Crystal & Space group & expt. & Method & Remark & Result \\
\hline
10^19 cm⁻³ Be-doped CuGaSe2 from growth at 850 °C, Cu share 1 and anion share 1 & - & - & VASP (PBEsol with hybrid band edges) & in holes, at the solubility limit & log10 of the doping limit in cm⁻³ 18.20 \\
SrMgNi3Zn & P-6m2 & - & r2SCAN meta-GGA & - & V/N 16.4 Å^3/atom \\
tetragonal Mg2Pt & I4/mcm, #140 & formation enthalpy = -195.6 kJ/mol (powder, 298 K, solution calorimetry in tin) & r2SCAN meta-GGA & - & ΔEf -0.74 eV/atom \\
(111) tetragonal BaPt2As2 surface & P4/mmm, #123 & - & r2SCAN meta-GGA & - & surface energy γ 0.44 J/m² \\